DFT results

DFT-PBEsol run on α-Zn₂V₂O₇ finished: volume = 13.2 A^3/atom [experiment: Zn2V2O7 (C2/m): volume = 12.71 Å³/atom (diffraction)]
SevenNet-0 (machine-learned potential) run on Al₃N₂P (#156) finished: E_form = -0.93 eV per atom